ZnLa2SiO6 in R-3 by PBEsol → computed direct gap E_g,dir 4.354 eV
GaNbO4 in I-4, keeping the GaVO4 lattice by PBEsol → computed direct gap E_g,dir 4.841 eV
HfZrCo2As2 in P-4m2, keeping the HfZrIr2As2 lattice by HSE06 → computed direct gap E_g,dir 1.518 eV
BaO3 in Aea2, pressurized to 2.5 GPa by HSE06 → computed direct gap E_g,dir 4.556 eV
Pb3Sn3S2Se4 in P-3m1, ε_[1-100] = +0.75%, uniaxial by LAK → computed direct gap E_g,dir 0.287 eV
Li2TlAs in Fm-3m, keeping the Li2TlSb lattice by HSE06 (remark: doubtful: the gap is so narrow that the bands may be crossed or inverted) → computed direct gap E_g,dir 0.088 eV
RbNaZn2P2 in P4mm by r2SCAN → computed direct gap E_g,dir 1.010 eV
SrLu2O4 in Fd-3m by HSE06 → computed direct gap E_g,dir 5.207 eV
AgCuAl2Te4 in I-4, (100) plane strained biaxially by +3%, remaining dimensions unchanged by PBEsol → computed direct gap E_g,dir 0.801 eV
β-Ga2O3 in C2/m, +2.4% biaxial strain in the (100) plane, other dimensions held by HSE06 → computed direct gap E_g,dir 3.829 eV [expt.: unstrained Ga2O3 (β, C2/m): smallest direct gap 4.9 eV (ARPES)]
B-Ta2O5 by HSE06 → computed direct gap E_g,dir 4.928 eV [expt.: Ta2O5 (Amm2): band gap 4.0 eV (powder, diffuse reflectance)]
Zn2SSe in Pmn21 by PBEsol → computed direct gap E_g,dir 1.510 eV
Fr2Ga2P2O in C2/m by HSE06 → computed direct gap E_g,dir 1.876 eV
Cs2SeN2 in R-3m by DD-RSH-CAM → computed direct gap E_g,dir 3.129 eV
Ga2AlBN4 in P-42m by DD-r²SCANH → computed direct gap E_g,dir 4.750 eV
Mg3V2O8 in Cmce, uniaxial ε_[001] = +3.6%, ε_⊥ = 0 by PBE0 → computed direct gap E_g,dir 5.702 eV [expt.: unstrained Mg3V2O8 (Cmce): optical gap 3.85 eV (fundamental absorption boundary, optical absorption)]
MgIn2SnO6 in R3, ε_[1-100] = -0.5%, uniaxial by SCAN0 → computed direct gap E_g,dir 4.583 eV
ScSnIO6 in P312, +2.4% biaxial strain in the (0001) plane by HISS → computed direct gap E_g,dir 2.619 eV
LuInW2O8 in P-3m1, on the lattice of ScInW2O8 by MGGAC → computed direct gap E_g,dir 4.114 eV
MgCd2ZnSO3 in Pm, +1.6% uniaxial strain along [010], other dimensions held by HSE12s → computed direct gap E_g,dir 1.959 eV, strain energy 1.789 meV per atom, uniaxial stress σ (positive in tension) 2.266 GPa
Ag2CdSiS3Se in Cm by LDA → computed direct gap E_g,dir 0.819 eV
InGaP2 in P3m1, uniaxial ε_[1-100] = -2.25%, ε_⊥ = 0 by DSH → computed direct gap E_g,dir 1.598 eV [expt.: unstrained InGaP2 (alloy, F-43m): band gap 1.9 eV (295 K)]
wurtzite InSb in P63mc, uniaxial ε_[0001] = +1.5%, ε_⊥ = 0 by HSE06 → computed direct gap E_g,dir 0.219 eV, strain energy 2.550 meV per atom, uniaxial stress σ (positive in tension) 1.675 GPa [expt.: unstrained InSb (sphalerite, F-43m): band gap 0.17 eV (300 K, direct)]
Na2AsF5 in I4mm by rSCAN → computed direct gap E_g,dir 5.929 eV
NaKH2 in R3m by HSE06 → computed direct gap E_g,dir 4.350 eV
wolframite-type MgWO4, under biaxial strain of -0.8% in the (001) plane by DD-r²SCANH → computed direct gap E_g,dir 5.927 eV [expt.: unstrained MgWO4 (wolframite, monoclinic, P2/c): band gap 4.06 eV]
Rb2ScCl5 in P4/mmm by LDA → computed direct gap E_g,dir 3.297 eV
LuTaN2O in Pmc21, keeping the LaTaN2O lattice by PBEsol → computed direct gap E_g,dir 1.742 eV
Mg5SSeTe3 in R3m by evGW0@r²SCAN → computed direct gap E_g,dir 3.236 eV
InGaSe2I2 in Cm by HSE06+D3(BJ) → computed direct gap E_g,dir 1.998 eV, reciprocal of the direction-averaged inverse hole effective mass 0.490 mₑ, Voigt–Reuss–Hill shear modulus 9.68 GPa, polycrystalline Young's modulus (Hill) 24.81 GPa, ν (Hill average) 0.281
wurtzite CdTe in P63mc, uniaxial ε_[0001] = +1%, ε_⊥ = 0 by HSE06 → computed direct gap E_g,dir 1.484 eV, strain energy 0.753 meV per atom, uniaxial stress σ (positive in tension) 0.677 GPa [expt.: CdTe (P63mc): band gap 1.47 eV (film, UV-Vis absorption)]
RbInC2O6 in R-3 by HSE06 → computed direct gap E_g,dir 5.854 eV, Voigt–Reuss–Hill shear modulus 22.72 GPa, polycrystalline Young's modulus (Hill) 59.20 GPa, second-order elastic constant C11 114.6 GPa, second-order elastic constant C12 36.26 GPa, second-order elastic constant C13 33.00 GPa